Computed values

| formula | symmetry | system | theory | remark | result | lab value |
|---|---|---|---|---|---|---|
| monoclinic Co10CuNi | Cm, no. 8 | - | r²SCAN | - | net magnetic moment μ 1.5 Bohr magnetons per atom | - |
| Ruddlesden-Popper Ba2ZrO4 | - | - | GGA-PBEsol | - | Hill-averaged shear modulus G_H 59.28 GPa; E_VRH 152.4 GPa; c11 232.1 GPa; c12 57.41 GPa; c13 71.07 GPa | - |
| tetragonal YCuCoP2 | I-4m2, no. 119 | - | PET-OMat-S (machine-learned potential) | - | wavenumber of the lowest-lying optical phonon at the Brillouin zone centre (negative if imaginary) 125.2 cm-1 | - |
| monoclinic SnPt2Se6 | C2/m, no. 12 | -0.5% axial strain in the [010] direction | rev-vdW-DF2 | - | volume per atom 23 A^3/atom | - |
| tetragonal WNb6 | I4/mmm, no. 139 | - | r²SCAN | - | mass per unit volume 9.980 g/cm3; mean nearest-neighbour distance 2.828 Å; lattice parameter a 3.271 Å; lattice parameter c 23.06 Å; average of the 8 shortest interatomic distances from the Nb site 2.845 Å | - |
| monoclinic Pt3Pd4Sn | C2/m, no. 12 | - | DFT-LDA | - | average DOS within approximately ±0.2 eV of the Fermi level 1.088 states/eV per atom | - |
| orthorhombic InBPSb | P222_1, no. 17 | - | optPBE-vdW | doubtful: it relaxed to a cell whose proportions differ from the given one's by over 8% | average DOS within approximately ±0.2 eV of the Fermi level 0.352 states/eV per atom | - |
| V4TiC5 | R-3m | at 3 GPa | PET-MAD-S 1.6 (machine-learned potential) | - | volume per atom 9 A^3/atom | - |
| YCrB4 | Cmmm | - | PET-OMat-S (machine-learned potential) | - | bulk modulus B_0 208 GPa | - |
| tetragonal MoFeIr2 | P4/mmm, no. 123 | -2.4% axial strain in the [001] direction | optB86b-vdW | - | average DOS within approximately ±0.2 eV of the Fermi level 0.805 states/eV per atom; mean carrier speed at the Fermi energy 3.887 10⁵ m/s; E_strained − E_unstrained 10.49 meV per atom; tension-positive uniaxial stress -9.901 GPa | - |
| monoclinic C10H8N2S2 | P2_1/c, no. 14 | - | HSE06+D3 | doubtful | m_e* 1.79 m_0 | - |
| V2Sn3S6Se4 | P3m1 | +3% uniaxial strain along [11-20], other dimensions held | rev-vdW-DF2 | - | net magnetic moment μ 0.1 Bohr magnetons per atom | - |
| monoclinic Y2InGaAl3N7 | Cm, no. 8 | - | HSE | - | calculated band gap 2.8 eV | - |
| orthorhombic Pb2CdS2Se | Imm2, no. 44 | [001], [100] shear strain component = +2.25% | GGA-PBEsol | - | m_e* 0.17 m_0 | - |
| orthorhombic Na3ReO4 | Imm2, no. 44 | - | GGA-PBEsol | - | mass per unit volume 4.220 g/cm3; mean nearest-neighbour distance 2.004 Å; lattice parameter a 6.290 Å; lattice parameter b 8.256 Å; lattice parameter c 4.838 Å; mean radius of the first coordination shell around the sodium site 2.330 Å | - |
| rock-salt YSe | Fm-3m | +1.6% uniaxial strain along [001], other dimensions held | DFT-LDA | - | average DOS within approximately ±0.2 eV of the Fermi level 0.487 states/eV per atom; mean carrier speed at the Fermi energy 8.479 10⁵ m/s; E_strained − E_unstrained 3.857 meV per atom; tension-positive uniaxial stress 3.357 GPa | - |
| monoclinic HfZrVS6 | Cm, no. 8 | FM state | BEEF-vdW | - | average DOS within approximately ±0.4 eV of the Fermi level 0.405 states/eV per atom; spin polarisation near the Fermi level 84.66 %; largest single-site spin moment (m_max) 1.118 μB | - |
| L21 MnCo2Al | - | - | HSE12 | - | calculated band gap 0.0 eV | - |
| hexagonal Hf4MgC2As | P-6m2, no. 187 | +0.8% axial strain in the [0001] direction | r²SCAN | - | lattice parameter a 3.339 Å; lattice parameter c 14.17 Å; mass per unit volume 10.16 g/cm3; mean nearest-neighbour distance 2.469 Å; shortest Mg–neighbor distance in the first coordination shell 3.307 Å; largest Mg–ligand distance in the first coordination shell 3.339 Å | - |
| cubic Cs2NaZnF6 | Fm-3m, no. 225 | biaxially strained by +1% in the (111) plane | TASK | - | calculated band gap 0.0 eV | - |
| TaIrSi | Pnma | - | GGA-PBEsol | - | volume per atom 15 A^3/atom | volume = 14.64 Å³/atom (diffraction) |
| tetragonal ScVSb | I4/mmm, no. 139 | - | GGA-PBEsol | - | c33 202.3 GPa; c44 53.00 GPa; Voigt-Reuss-Hill Poisson ratio ν_VRH 0.284; speed of sound (longitudinal, polycrystalline) 5.408 km/s; polycrystalline transverse sound velocity 2.968 km/s; Θ_D (elastic) 369.9 K | - |
| chlorothiazide (C7H6ClN3O4S2) | P1, no. 1 | - | DD-r²SCANH | - | calculated band gap 6.2 eV | - |
| rhombohedral Cr2CdC | R3m, no. 160 | - | GGA-PBEsol | - | bulk modulus B_0 170 GPa | - |